Calculated properties

lithium chromium sulfide LiCrS$_{2}$ [C2/m], biaxially strained by +0.8% in the (001) plane by r²SCAN => highest spin magnetic moment among all atomic sites 2.881 Bohr magnetons [experimental value: unstrained LiCrS2 (phase not stated): ordered moment 2.26 μB (for Cr, 4.2 K)]
Cs$_{3}$ClBr$_{2}$ [P$\bar{6}$m2] by PBEsol+D3(BJ) => modulus of rigidity (Hill average) 5.40 GPa, polycrystalline Young's modulus (Hill) 14.49 GPa, elastic constant C$_{11}$ 17.70 GPa, elastic constant C$_{12}$ 13.24 GPa, elastic constant C$_{13}$ 12.48 GPa
gallium aluminum arsenide GaAl$_{2}$As$_{3}$ [Imm2], (001) in-plane biaxial strain of +3%, no out-of-plane cell relaxation by GGA-PBEsol => electron effective mass m* 0.06 mₑ
Li-Pt-Cd compound LiPtCd$_{2}$ [Fm$\bar{3}$m] by GGA-PBEsol => lowest Γ-point phonon frequency excluding acoustic modes (imaginary reported as negative) 127.9 cm^-1
L12 PdFe$_{3}$ by GGA-PBEsol (remark: doubtful) => B$_{0}$ 196 GPa
ordered W$_{0.5}$Mo$_{0.5}$Te$_{2}$ [P$\bar{6}$m2] by rev-vdW-DF2 => length of lattice vector a 3.535 Å, unit cell dimension c 14.09 Å, density 8.606 g/cm³, average nearest-neighbour interatomic distance 2.734 Å, minimum distance from Mo to its nearest neighbors 2.731 Å, distance from Mo to its farthest first-shell neighbor 2.731 Å
ordered Cd$_{0.5}$Mg$_{0.5}$S$_{0.5}$Se$_{0.5}$ [P3m1], biaxially strained by +0.75% in the (0001) plane by GGA-PBE => (0001) out-of-plane strain -0.655 %
Ni-Pt-Pd-Au compound NiPt$_{3}$Pd$_{2}$Au$_{2}$ [Fmm2], biaxially strained by +2.25% in the (010) plane by GGA-PBE => magnetic moment 0.22 μB/atom
Mg$_{3}$Li$_{2}$As$_{2}$Se [P4/mmm] by GGA-PBEsol => DOS within ~0.2 eV of E$_{F}$ 0.200 states/eV per atom
thiospinel manganese thiochromite by MACE-MPA-0 (machine-learned potential) (remark: not the ground state) => cell volume per atom 19.3 Å3/atom [experimental value: volume 18.45 Å³/atom (diffraction)]
BC2N [Pmm2] by SCAN => calculated minimum direct energy gap 2.271 eV
tantalum arsenide [I4$_{1}$md], biaxially strained by -2.25% in the (001) plane by SevenNet-0+D3(BJ) (machine-learned potential) (remark: without LO-TO splitting) => highest optical phonon frequency at Γ 241 cm^-1 [experimental value: unstrained TaAs (non-centrosymmetric body-centred tetragonal, I41md): highest zone-centre phonon 260.9 cm⁻¹ (single crystal, 300 K, polarized Raman scattering)]
ordered Hf$_{0.4}$Zr$_{0.6}$C [R$\bar{3}$m], -0.5% [1$\bar{1}$00] uniaxial strain by GGA-PBEsol => average lateral strain 0.106 %
Ba2SiN2Cl2 [C2/m], at 2 GPa by PET-OMat-S (machine-learned potential) => modulus of rigidity (Hill average) 13.41 GPa, polycrystalline Young's modulus (Hill) 36.16 GPa
ReTaS$_{2}$Te$_{2}$ [P3m1], (0001) in-plane biaxial strain of +1.5%, no out-of-plane cell relaxation by PBE+D3(BJ) => DOS within ~0.2 eV of E$_{F}$ 0.832 states/eV per atom, strain energy E$_{s}$ 3.881 meV/atom, average of the two in-plane principal stresses (tension taken as positive) 1.973 GPa
ordered InP$_{0.5}$As$_{0.5}$ [C2] by GGA-PBE => B$_{0}$ 54 GPa
Co-Cu-Al compound CoCuAl$_{5}$ [Cm], biaxially strained by -0.5% in the (010) plane by GGA-PBEsol => length of lattice vector a 8.729 Å, lattice parameter b 2.812 Å, unit cell dimension c 7.992 Å, density 4.363 g/cm³, average nearest-neighbour interatomic distance 2.530 Å, minimum distance from Al to its nearest neighbors 2.476 Å
copper chromium titanium selenide CuCrTiSe$_{4}$ [Ima2] by BLYP => highest spin magnetic moment among all atomic sites 2.972 Bohr magnetons
GeS2 [P42/nmc] by PBE+D3(BJ) => cell volume per atom 21.9 Å3/atom [experimental value: GeS2 (I-42d): volume 22.88 Å³/atom (diffraction)]
cubic barium tin oxide [Pm$\bar{3}$m] by HSE06 => calculated minimum direct energy gap 2.349 eV [experimental value: smallest direct gap 3.5 eV (single crystal, onset of direct absorption, approximate, ellipsometry)]
ordered Ba$_{0.5}$Ca$_{0.5}$TiO$_{3}$ [I$\bar{4}$2m], biaxially strained by +3.6% in the (100) plane by GGA-PBEsol (remark: doubtful) => strain energy E$_{s}$ 32.95 meV/atom
L11 CuPt by GGA-PBE => DOS within ~0.2 eV of E$_{F}$ 0.439 states/eV per atom, Fermi velocity averaged over the Fermi surface 7.314 10⁵ m/s
orthorhombic niobium oxide phosphate by HSE06 => calculated minimum direct energy gap 3.801 eV
Zn$_{2}$Mg$_{6}$BN [P4/mmm] by MACE-MPA-0 (machine-learned potential) => enthalpy of formation -0.04 eV per atom